{"compound": "GeS2", "space_group": "I-42d, #122", "system": "under 2 GPa pressure", "lab value": "GeS2 (amorphous) at ambient pressure: optical gap = 3.15 eV", "method": "DFT (LDA)", "remark": "doubtful: it relaxed to a cell whose proportions differ from the given one's by over 8%", "calculated E_g [eV]": 1.64}
{"compound": "Mg2S2Se3Zn3", "space_group": "R3m, #160", "method": "optB86b-vdW", "calculated E_g [eV]": 1.63}
{"compound": "Mg2CdZnO4", "space_group": "Cm", "method": "DD-r²SCANH", "calculated E_g [eV]": 4.16}
{"compound": "GeO6Se2", "space_group": "P21/c, #14", "system": "(100) biaxial strain, ε = -1%", "lab value": "unstrained GeO6Se2 (P21/c): band gap = 5.27 eV (powder, optical diffuse reflectance)", "method": "DFT-PBEsol", "calculated E_g [eV]": 4.05}
{"compound": "As4GeHg2Si", "space_group": "I-4, #82", "system": "[001] axis strained uniaxially by +1%", "method": "SOGGA", "calculated E_g [eV]": 0.00}
{"compound": "MgRu4Zr", "space_group": "F-43m, #216", "method": "DFT-PBEsol", "calculated E_g [eV]": 0.00}
{"compound": "Ca2PtSe", "space_group": "R-3m, #166", "method": "WC", "calculated E_g [eV]": 0.77}
{"compound": "Br2Cl4CsInMg", "space_group": "C2, #5", "method": "DD-r²SCANH", "calculated E_g [eV]": 6.70}
{"compound": "Pt8Re", "space_group": "I4/mmm, #139", "method": "HSEsol", "calculated E_g [eV]": 0.00}
{"compound": "HfPt4S10", "space_group": "C2/m, #12", "method": "evGW0@PBEsol", "calculated E_g [eV]": 1.57}
{"compound": "SnSi7", "space_group": "Cm", "system": "-0.8% biaxial strain in the (001) plane", "method": "evGW0@r²SCAN", "calculated E_g [eV]": 0.77}
{"compound": "FeSi-type CoSi", "method": "r²SCAN+rVV10", "calculated E_g [eV]": 0.00}
{"compound": "Ga4HgP4Se", "space_group": "R3m, #160", "method": "AM05", "calculated E_g [eV]": 0.88}
{"compound": "MgAgCl3", "space_group": "P-31m", "method": "evGW0@r²SCAN", "calculated E_g [eV]": 5.76}
{"compound": "As3Ga4InP2", "space_group": "R3m, #160", "system": "(0001) biaxial strain, ε = -2.4%", "method": "r²SCANh", "calculated E_g [eV]": 1.70}
{"compound": "Cr3Si-type Nb3Si", "system": "[110] axis strained uniaxially by +1%", "lab value": "unstrained Nb3Si (Pm-3n): band gap = 0 eV (a metal, no gap)", "method": "DFT-HSE06", "calculated E_g [eV]": 0.00}